DFT results

| Crystal | Space group | Case | Method | Average volume per atom [Å³ per atom] | expt. |
|---|---|---|---|---|---|
| trigonal SrGe₄O₉ | P321 | - | DFT (r2SCAN) | 12.7 | volume = 12.60 Å³/atom (293 K, diffraction) |
| Co2O3 | R-3c | no spin | DFT (r2SCAN) | 8.4 | - |
| cubic OsGe₃₂Si₃₁ | P-43m | - | DFT (r2SCAN) | 21.3 | - |
| C15 HfCo₂ | - | - | DFT (r2SCAN) | 13.6 | volume = 13.68 Å³/atom (diffraction) |
| tetragonal Tl₂HgSnTe₄ | I-42m | - | hybrid DFT (HSE06) | 33.9 | volume = 31.54 Å³/atom (175 K, diffraction) |
| FeTi2O5 | Cmcm | - | r2SCAN+U | 11.6 | volume = 11.62 Å³/atom (diffraction) |
| trigonal In₂BiSe | P-3m1 | - | r2SCAN+rVV10 | 33.7 | - |
| Er2Si2O7 | C2/m | - | DFT (r2SCAN) | 12.7 | Er2Si2O7 (P21/c): volume = 12.69 Å³/atom (diffraction) |